r2SCAN+D3(BJ) predicts that Ga2PSb (space group R3m) (constrained to the In2PSb lattice) has a density of states within about 0.2 eV of the Fermi energy of 0.060 states/eV per atom.
r2SCAN gives hexagonal Ni2In a density of states within about 0.2 eV of the Fermi energy of 0.635 states/eV per atom.
LDA gives Ti2CuAl (space group P4/mmm) (+0.5% biaxial strain in the (001) plane) a density of states within about 0.2 eV of the Fermi energy of 0.999 states/eV per atom.
RPBE+SOC gives PdAg3 (space group Cmmm) a density of states within about 0.2 eV of the Fermi energy of 0.298 states/eV per atom and a mean magnitude of the group velocity on the Fermi surface of 9.046 10⁵ m/s.
PBEsol predicts that rock-salt AlAs (space group Fm-3m) (-3% biaxial strain in the (001) plane) has a density of states within about 0.2 eV of the Fermi energy of 0.356 states/eV per atom, a mean magnitude of the group velocity on the Fermi surface of 7.489 10⁵ m/s and a mean in-plane stress (negative in compression) of -7.205 GPa.
LDA predicts that W3Mo5 (space group C2/m) (applied [001]–[010] shear of +6.75%) has a density of states within about 0.2 eV of the Fermi energy of 0.567 states/eV per atom.
PBE predicts that a freestanding sheet of Sc2C2IBr has a density of states within about 0.2 eV of the Fermi energy of 0.336 states/eV per atom.
PBE predicts that Cu (at 5 GPa) has a density of states within about 0.2 eV of the Fermi energy of 0.292 states/eV per atom and a mean magnitude of the group velocity on the Fermi surface of 10.99 10⁵ m/s.
r2SCAN predicts that TiNbN2 (space group P4/mmm) has a density of states within about 0.2 eV of the Fermi energy of 0.457 states/eV per atom and a mean magnitude of the group velocity on the Fermi surface of 7.979 10⁵ m/s.
PBE predicts that MoCo3 (space group P-6m2) (constrained to the MoRu3 lattice) has a density of states within about 0.2 eV of the Fermi energy of 1.295 states/eV per atom, a mean magnitude of the group velocity on the Fermi surface of 2.659 10⁵ m/s, a degree of spin polarisation around E_F of -49.82 % and a largest single-site spin moment (m_max) of 1.922 μB.
PBE+D3(BJ) gives SnBiBr (space group P3m1) (at 1 GPa) a density of states within about 0.2 eV of the Fermi energy of 0.374 states/eV per atom and a mean magnitude of the group velocity on the Fermi surface of 8.931 10⁵ m/s.
SCAN predicts that PbGe2C (space group P3m1) (at 6 GPa) has a density of states within about 0.2 eV of the Fermi energy of 0.415 states/eV per atom and a mean magnitude of the group velocity on the Fermi surface of 7.994 10⁵ m/s.
PBE gives VZn3 (space group Pm-3m) a density of states within about 0.2 eV of the Fermi energy of 0.506 states/eV per atom and a mean magnitude of the group velocity on the Fermi surface of 3.569 10⁵ m/s.
RPBE gives GeSn5 (space group P3m1) a density of states within about 0.2 eV of the Fermi energy of 0.098 states/eV per atom.
LDA predicts that CuInSn (space group I4mm) (remark: doubtful) has a density of states within about 0.2 eV of the Fermi energy of 0.471 states/eV per atom and a mean magnitude of the group velocity on the Fermi surface of 9.964 10⁵ m/s.
PBEsol gives Hf5CP4 (space group R-3m) a density of states within about 0.2 eV of the Fermi energy of 0.346 states/eV per atom.
PBE+SOC predicts that L10 AuCu (space group P4/mmm) (+1% biaxial strain in the (001) plane) has a density of states within about 0.2 eV of the Fermi energy of 0.309 states/eV per atom.
WC gives Fe2Co5Pt3 (space group P3m1) a density of states within about 0.2 eV of the Fermi energy of 1.150 states/eV per atom, a degree of spin polarisation around E_F of -54.00 % and a largest single-site spin moment (m_max) of 2.513 μB.
PBE gives Ni2Ge (space group P6_3/mmc) (remark: doubtful: the k-mesh, or the interpolation on it, may be too coarse) a density of states within about 0.2 eV of the Fermi energy of 0.654 states/eV per atom.
PBE predicts that Sn3In (space group Pm-3m) has a density of states within about 0.2 eV of the Fermi energy of 0.547 states/eV per atom and a mean magnitude of the group velocity on the Fermi surface of 9.333 10⁵ m/s.
PBEsol gives Co5Pd2 (space group C2/m) a density of states within about 0.2 eV of the Fermi energy of 1.049 states/eV per atom, a degree of spin polarisation around E_F of -70.82 % and a largest single-site spin moment (m_max) of 1.783 μB.
PBEsol gives Rh a density of states within about 0.2 eV of the Fermi energy of 1.291 states/eV per atom, a mean magnitude of the group velocity on the Fermi surface of 6.164 10⁵ m/s, an arithmetic mean of the Voigt and Reuss shear moduli of 177.0 GPa, a Young's modulus (Voigt–Reuss–Hill average) of 443.2 GPa, a second-order elastic constant C11 of 474.5 GPa and a second-order elastic constant C12 of 209.2 GPa. Measurements on it find a shear modulus of 153 GPa, a Young's modulus of 373 GPa (mechanical resonance at room temperature), a C11 of 412.6 GPa (single crystal, 300 K) and a C12 of 194 GPa (fcc, 300 K).
PBE gives WMoRu6 (space group P-6m2) (uniaxial strain ∥ [0001]: +2%) a density of states within about 0.2 eV of the Fermi energy of 1.074 states/eV per atom, a strain energy per atom of 8.601 meV atom⁻¹ and a uniaxial stress (+ tensile, − compressive) of 9.630 GPa.
r2SCAN predicts that ZrHf4N5 (space group I4/m) (remark: doubtful) has a density of states within about 0.2 eV of the Fermi energy of 0.297 states/eV per atom.
RPBE predicts that Hf3Ti2N5 (space group R-3m) ((0001) biaxial strain, ε = -1.6%) has a density of states within about 0.2 eV of the Fermi energy of 0.390 states/eV per atom.
PBEsol predicts that WReO6 (space group P4/mmm) (+2% uniaxial strain along [001]) has a density of states within about 0.2 eV of the Fermi energy of 0.172 states/eV per atom, a strain energy per atom of 9.712 meV atom⁻¹ and a uniaxial stress (+ tensile, − compressive) of 11.63 GPa.
revPBE+D3(BJ) predicts that β-brass (CuZn) (space group Pm-3m) has a density of states within about 0.2 eV of the Fermi energy of 0.252 states/eV per atom, a mean magnitude of the group velocity on the Fermi surface of 13.45 10⁵ m/s, an unscreened plasma energy averaged over polarisation directions of 9.613 eV and an orientation-averaged ρλ product of 7.216 10⁻¹⁶ Ω m².
SCAN gives YHfN2 (space group P4/mmm) a density of states within about 0.2 eV of the Fermi energy of 0.196 states/eV per atom and a mean magnitude of the group velocity on the Fermi surface of 9.697 10⁵ m/s.
PBE gives bct In a density of states within about 0.2 eV of the Fermi energy of 0.469 states/eV per atom, a mean magnitude of the group velocity on the Fermi surface of 14.35 10⁵ m/s, an unscreened plasma energy averaged over polarisation directions of 10.07 eV, an unscreened plasma energy in the basal plane of 10.16 eV, an intraband plasma energy for polarisation parallel to the c axis of 9.876 eV and an orientation-averaged ρλ product of 7.491 10⁻¹⁶ Ω m². In experiments on it, the plasma energy is 10.9 eV (unrestricted Drude plus two-Lorentz fit).
PBE gives WN (space group P6_3mc) (constrained to the NbN lattice) a density of states within about 0.2 eV of the Fermi energy of 0.815 states/eV per atom and a mean magnitude of the group velocity on the Fermi surface of 3.593 10⁵ m/s.
r2SCAN+D3(BJ) gives ZrSnTe4 (space group P-3m1) (-0.5% biaxial strain in the (0001) plane) a density of states within about 0.2 eV of the Fermi energy of 0.251 states/eV per atom, a strain energy per atom of 0.429 meV atom⁻¹ and a mean in-plane stress (negative in compression) of -0.429 GPa.
PW91 gives ZrNbN2 (space group P4/mmm) a density of states within about 0.2 eV of the Fermi energy of 0.449 states/eV per atom.